LiAg2Al3Te6 [P31m] was studied in vdW-DF3-opt1, where its V/N equals 26.6 A^3/atom.
ZnPdNiIn [F-43m] was studied in SOGGA11, where its V/N equals 15.8 A^3/atom.
Within PBEsol, monoclinic CaMo₂O₅ [P2₁/m] (+3% biaxial strain in the (100) plane) (remark: doubtful: it relaxed to a cell whose proportions differ from the given one's by over 8%) is found to have a V/N of 13.1 A^3/atom.
Within PBEsol, AgCoSe2 [I-42d] is found to have a V/N of 21.3 A^3/atom.
Ag2Mg2In2TeSe5 [P1] was studied in PET-OMat-S (machine-learned potential), where its V/N equals 29.4 A^3/atom.
Within SCAN+rVV10, GeO2 [I-42d] is found to have a V/N of 15.4 A^3/atom. Experiment gives GeO2 (P42/mnm) a volume of 9.26 Å³/atom (diffraction).
Within PET-MAD-S 1.6 (machine-learned potential), orthorhombic InAlAsSb [Pmm2] (-3.6% biaxial strain in the (100) plane) is found to have a V/N of 27.4 A^3/atom.
Within r²SCAN+D3(BJ)-ATM+SOC, hexagonal Zr₂ZnAl₃ [P6₃/mmc] is found to have a V/N of 17.1 A^3/atom.